Calculated properties

EuC2 (I4/mmm, #139); HISS; magnetic moment: 2.33 μB/atom [experiment: EuC2 (C2/c): saturation moment per atom = 2.233 μB (ceramic, 2.5 K, vibrating sample magnetometry up to 14 T)]